- gamma-ZrH (space group P42/mmc), +2.25% shear strain between [001] and [100]: PBEsol resistivity ρ at 300 K 26.3 μΩ·cm
- fluorite-type titanium dihydride, +2% biaxial strain in the (001) plane: PBEsol resistivity ρ at 300 K 32.4 μΩ·cm; vs expt.: unstrained TiH2 (Fm-3m): resistivity 71 μΩ cm (polycrystal, 298 K, AC impedance at 10 Hz)
- NiCuAl2 (space group P4/mmm, tetragonal): r²SCAN resistivity ρ at 300 K 5.7 μΩ·cm
- aluminum (Al), -0.8% biaxial strain in the (111) plane: r²SCAN resistivity ρ at 300 K 2.0 μΩ·cm; vs expt.: unstrained Al (fcc, Fm-3m): resistivity 2.7 μΩ cm (bulk)